Calculated properties

At the r2SCAN meta-GGA level, Ti (P6/mmm, No. 191) shows a ħω_p (intraband, unscreened) of 2.85 eV, a lowest plasmon excitation energy of 8.99 eV, a solar absorptance α_s (opaque) of 41 %, a fraction of daylight transmitted by a 10-nm-thick film of 17 %, a width of the energy range where the principal components of Re ε differ in sign of 0.00 eV and an average interband contribution to Im(ε) in the 800–2500 nm range of 41. In experiments on Ti (P63/mmc), the plasma energy is 2.52 eV (Drude fit by eye to infrared optical constants).
According to r2SCAN meta-GGA, the Sr-Ca-Ag compound Sr5CaAg6 (Immm, No. 71) has a ħω_p (intraband, unscreened) of 5.13 eV, a minimum unscreened plasma energy over polarizations of 4.98 eV, a lowest plasmon excitation energy of 4.23 eV, an above-plasmon transparency window width of 0.00 eV, a solar absorptance α_s (opaque) of 38 % and a fraction of daylight transmitted by a 10-nm-thick film of 40 %.